InGaAl₂N₄ (space group Pm, monoclinic), +1.5% strain along the [100] axis, no transverse cell relaxation by HSE06@PBE -> calculated band gap 2.72 eV
wurtzite CdTe (space group P63mc) by r²SCAN -> calculated band gap 1.30 eV [experiment: CdTe (wurtzite, P63mc): band gap = 1.53 eV (nanostructure, micro-photoluminescence)]
SnGe6Pb (space group Pm), -1% biaxial strain in the (100) plane by r²SCAN -> calculated band gap 0.00 eV
AlP5N6 (space group P-6m2) by r²SCAN+D3(BJ) -> calculated band gap 0.00 eV
STO (space group Amm2, orthorhombic) by GW (G₀W₀@PBEsol) -> calculated band gap 3.65 eV [experiment: SrTiO3 (perovskite): band gap = 3.2 eV (indirect, approximate)]
W₂MoGe₃Si₃ (space group I4mm, tetragonal), -2% isotropic strain within the (001) plane by PBEsol -> calculated band gap 0.00 eV
KLiTa₂O₆ (space group C2, monoclinic), +2% isotropic strain within the (010) plane by PBE0@PBE -> calculated band gap 6.84 eV
TiSnS4 (space group P-3m1), +0.8% biaxial strain in the (0001) plane by HSE06 -> calculated band gap 0.98 eV